Simulation summary

Zn7S4Te3 in R3m by HSE06 hybrid DFT => calculated largest spacing between adjacent energy levels near the Fermi level 1.147 eV, calculated E_LUMO − E_HOMO 1.147 eV
triclinic As₆BGaIn₄ in No. 1, Ga_In× (site 1 of 4), 36-atom cell by HSE06 hybrid DFT => calculated largest spacing between adjacent energy levels near the Fermi level 0.350 eV, calculated E_LUMO − E_HOMO 0.350 eV
triclinic Ge₄SeSn₄Te₇ in No. 1 by r2SCAN meta-GGA => calculated largest spacing between adjacent energy levels near the Fermi level 0.442 eV, calculated E_LUMO − E_HOMO 0.442 eV
rhombohedral Sb₂Se₂Te in No. 160, Br_Se (6-fold site), 1 in 14 by rVV10 => calculated largest spacing between adjacent energy levels near the Fermi level 0.285 eV, calculated E_LUMO − E_HOMO 0.000 eV
monoclinic Ga₂InP₃ in No. 3 by evGW@r²SCAN => calculated largest spacing between adjacent energy levels near the Fermi level 1.970 eV, calculated E_LUMO − E_HOMO 1.970 eV
Y2Si2O7 in P21/m, Nb substituting for Si (site 2 of 2), 1 in 8 by DD-r²SCANH (remark: doubtful) => calculated largest spacing between adjacent energy levels near the Fermi level 4.225 eV
ilmenite-type zinc metagermanate in No. 148, As_Zn, 1 in 8 by r2SCAN meta-GGA => calculated largest spacing between adjacent energy levels near the Fermi level 2.395 eV, calculated E_LUMO − E_HOMO 0.000 eV
orthorhombic BaCl₂O₈ in No. 70, F_O (2-fold site), 1 in 32 by DFT (PBEsol) => calculated largest spacing between adjacent energy levels near the Fermi level 4.262 eV, calculated E_LUMO − E_HOMO 0.813 eV
beta-strontium orthosilicate in No. 14, H_O (site 3 of 4), 1 in 16 by HSE06 hybrid DFT => calculated largest spacing between adjacent energy levels near the Fermi level 3.821 eV, calculated E_LUMO − E_HOMO 1.914 eV, total magnetization of the cell 1 μB, maximum local spin moment 0.079 μB
SrPdF4 in I4/mcm, Pb substituting for Sr, 1 in 4 by HSE06 hybrid DFT (remark: doubtful) => calculated largest spacing between adjacent energy levels near the Fermi level 3.635 eV
kesterite copper zinc germanium sulfide in No. 82, Be_Zn, 1 in 4 by WC => calculated largest spacing between adjacent energy levels near the Fermi level 0.735 eV, calculated E_LUMO − E_HOMO 0.735 eV [lab value: undoped Cu2ZnGeS4 (I-4): band gap = 2.25 eV (single crystal, spectroscopic ellipsometry at room temperature)]
monoclinic Ge₂Si in No. 8 by HSE06 hybrid DFT => calculated largest spacing between adjacent energy levels near the Fermi level 0.806 eV, calculated E_LUMO − E_HOMO 0.806 eV
monoclinic Cd₄S₃Se in No. 6, V_Cd× (site 4 of 4), 32-atom cell by optB88-vdW => calculated largest spacing between adjacent energy levels near the Fermi level 1.005 eV, calculated E_LUMO − E_HOMO 0.000 eV
Ac₂Br₂Si, Si_Br× in a sheet, 35-atom cell by HSE06 hybrid DFT (remark: doubtful: the k-mesh, or the interpolation on it, may be too coarse) => calculated largest spacing between adjacent energy levels near the Fermi level 0.666 eV
tetragonal AsGaInP in No. 115 by DD-RSH-CAM => calculated largest spacing between adjacent energy levels near the Fermi level 1.210 eV, calculated E_LUMO − E_HOMO 1.210 eV
rhombohedral AlGaIn₆P₈ in No. 160 by r2SCAN meta-GGA => calculated largest spacing between adjacent energy levels near the Fermi level 1.025 eV, calculated E_LUMO − E_HOMO 1.025 eV